First-principles data

Zr2TiCo2Si3 (space group Cmc21, no. 36) was studied in DFT-r2SCAN, where its length of lattice vector a equals 3.755 Å, its cell parameter along the b axis equals 9.930 Å, its c-axis length equals 12.68 Å, its density equals 6.074 g/cc, its average distance from each atom to its closest neighbor equals 2.418 Å and its distance from silicon to the closest atom in its first coordination shell equals 2.238 Å.
Ba2Nb5O9 (space group P4/mmm, no. 123) (+1% equibiaxial strain in (001)) was studied in DFT-r2SCAN, where its length of lattice vector a equals 4.221 Å, its c-axis length equals 12.17 Å, its density equals 6.764 g/cc, its average distance from each atom to its closest neighbor equals 2.174 Å, its distance from barium to the closest atom in its first coordination shell equals 2.855 Å and its maximum first-shell Ba–neighbour separation r_max equals 2.986 Å. Experiment gives unstrained Ba2Nb5O9 (P4/mmm) a = 4.17, c = 12.228 Å (diffraction).
Within DFT-r2SCAN, Ag2GeSTe2 (space group Cmc21) (+0.8% uniaxial strain along [100]) is found to have a length of lattice vector a of 13.30 Å, a cell parameter along the b axis of 7.369 Å, a c-axis length of 6.847 Å, a density of 5.699 g/cc, an average distance from each atom to its closest neighbor of 2.472 Å and a distance from silver to the closest atom in its first coordination shell of 2.547 Å.
Within DFT-r2SCAN, In3Ga4Sb3As4 (space group R3m, no. 160) (at 6 GPa) is found to have a length of lattice vector a of 4.156 Å, a c-axis length of 71.70 Å, a density of 5.984 g/cc, an average distance from each atom to its closest neighbor of 2.500 Å, a distance from indium to the closest atom in its first coordination shell of 2.556 Å and a maximum first-shell In–neighbour separation r_max of 2.751 Å.
Ca3ZnO (space group Pm-3m, no. 221) was studied in DFT-r2SCAN, where its length of lattice vector a equals 4.803 Å, its density equals 3.021 g/cc and its average distance from each atom to its closest neighbor equals 2.601 Å.
CaAl2SiO6 (space group Cc) was studied in DFT-HSE06, where its length of lattice vector a equals 9.648 Å, its cell parameter along the b axis equals 8.642 Å, its c-axis length equals 5.273 Å, its density equals 3.429 g/cc, its average distance from each atom to its closest neighbor equals 1.763 Å and its conventional unit cell angle β equals 106.0 °. Measurements on CaAl2SiO6 (pyroxene, C2/c) find a density of 3.36 g/cm³.
Within DFT-r2SCAN, Rh7Sn3 (space group C2/m, no. 12) (uniaxially strained by -1.5% along [010]) is found to have a length of lattice vector a of 14.35 Å, a cell parameter along the b axis of 3.986 Å, a c-axis length of 5.606 Å, a density of 11.57 g/cc, an average distance from each atom to its closest neighbor of 2.703 Å and a distance from tin to the closest atom in its first coordination shell of 2.644 Å.
Within DFT-HSE06, Hg3Zn2S5 (space group I-4m2) (-0.5% uniaxial strain along [001]) is found to have a length of lattice vector a of 4.031 Å, a c-axis length of 28.82 Å, a density of 6.333 g/cc, an average distance from each atom to its closest neighbor of 2.445 Å, a distance from sulfur to the closest atom in its first coordination shell of 2.375 Å and a maximum first-shell S–neighbour separation r_max of 2.552 Å.
Mg2PtPd3 (space group Cmmm, no. 65) (+0.75% equibiaxial strain in (001)) was studied in DFT-r2SCAN, where its length of lattice vector a equals 4.046 Å, its cell parameter along the b axis equals 12.31 Å, its c-axis length equals 3.731 Å, its density equals 10.06 g/cc, its average distance from each atom to its closest neighbor equals 2.717 Å and its distance from palladium to the closest atom in its first coordination shell equals 2.679 Å.
Within DFT-r2SCAN, HfCoGe (space group Pnma) (-1.2% biaxial strain in the (001) plane) is found to have a length of lattice vector a of 6.367 Å, a cell parameter along the b axis of 3.840 Å, a c-axis length of 7.207 Å, a density of 11.69 g/cc, an average distance from each atom to its closest neighbor of 2.482 Å and a distance from cobalt to the closest atom in its first coordination shell of 2.363 Å.
Within DFT-r2SCAN, La5ScSb6 (space group C2/m, no. 12) is found to have a length of lattice vector a of 7.910 Å, a cell parameter along the b axis of 13.70 Å, a c-axis length of 7.915 Å, a density of 6.039 g/cc, an average distance from each atom to its closest neighbor of 3.154 Å and a conventional unit cell angle β of 109.6 °.
Within DFT-PBEsol, ε-Co (space group P4132, no. 213) is found to have a length of lattice vector a of 5.963 Å, a density of 9.231 g/cc, an average distance from each atom to its closest neighbor of 2.340 Å, a distance from cobalt to the closest atom in its first coordination shell of 2.259 Å and a maximum first-shell Co–neighbour separation r_max of 2.572 Å. When it is measured, a = 6.097 Å (ε (β-Mn type)). When Co (ε, hexagonal, P63/mmc) is measured, the density is 8800 kg/m³.